Calculated properties

According to DFT-r2SCAN, zincite (zinc monoxide) (pressure: 8 GPa) has a volume per atom of 11.3 Å³/atom. In experiments on ZnO (P63mc) at ambient pressure, the volume is 11.90 Å³/atom (298 K, diffraction). At the PET-OMAD-S (machine-learned potential) level, c-boron nitride (pressure: 8 GPa) shows a volume per atom of 5.7 Å³/atom. Experimentally, BN (F-43m) at ambient pressure has a volume of 5.91 Å³/atom (diffraction).